We ran DFT-HSE06 on lithium incorporated on the zinc sublattice (LiZn) (site 1 of 3) in MgCd2Zn3S6 in Cm, #8 (1-in-9 replacement) (remark: doubtful: the run may have ended in a false, metastable or unconverged electronic or spin state) and found that its calculated gap between filled and empty levels is 0.000 eV. We ran DFT-r2SCAN on the (010) surface of Sr3NiAu in C2/m, #12 (t_film = 8.2 Å) and found that its density of states within about 0.2 eV of the Fermi level is 0.688 states/eV per atom. We ran GAM on manganese incorporated on the copper sublattice (MnCu) in delafossite CuGaO2 (14.3% Mn-doped) and found that its calculated widest gap near the Fermi level is 0.726 eV and its calculated gap between filled and empty levels is 0.000 eV. Experimentally, undoped CuGaO2 (R-3m) has a band gap of 2.55 eV (powder, optical absorption). When Fe6Co in R-3m, #166 is calculated with PBEsol+SOC, the density of states within about 0.2 eV of the Fermi level is 0.850 states/eV per atom, the largest spin moment on one atom is 2.438 μB and the largest orbital moment on one atom, in size is 0.073 μB. When Ti6GaN in R-3, #148 is calculated with DFT-PBEsol, the calculated band gap is 0.00 eV. When Co2Pt2NiAl5 in Amm2, #38 is calculated with SevenNet-0 (machine-learned potential) (remark: doubtful: it relaxed to a cell whose proportions differ from the given one's by over 8%), the formation energy is -0.77 eV per atom. When Rb2N3I in P4/mbm is calculated with TPSSh, the calculated widest gap near the Fermi level is 4.896 eV and the calculated gap between filled and empty levels is 4.896 eV. We ran DFT-PBEsol on a neutral rhodium-on-niobium antisite defect (RhNb) (site 1 of 7) in Nb13Rh3 in Amm2, #38 (32-atom supercell) and found that its density of states within about 0.4 eV of the Fermi level is 0.826 states/eV per atom. When CuAlSe2 in P42/m is calculated with HLE16, the calculated widest gap near the Fermi level is 3.785 eV and the calculated gap between filled and empty levels is 3.785 eV. In experiments on CuAlSe2 (chalcopyrite, I-42d), the band gap is 2.71 eV. We ran DFT-PBEsol on selenium incorporated on the chlorine sublattice (SeCl) in Ba2H2O2ClI in P3m1, #156 (1-in-4 replacement) and found that its substitution energy is 3.36 eV. When a neutral nickel-on-cobalt antisite defect (NiCo) in Co3NiO8 in R-3m, #166 (24-atom supercell) is calculated with DFT-HSE06, the density of states within about 0.4 eV of the Fermi level is 0.000 states/eV per atom, the net spin moment of the cell is 5 μB and the largest spin moment on one atom is 1.084 μB. When the (001) surface of LiVSi2O6 clinopyroxene in C2/c, #15 (t_film = 4.9 Å) is calculated with SevenNet-0 (machine-learned potential), the surface energy is 1.22 J/m².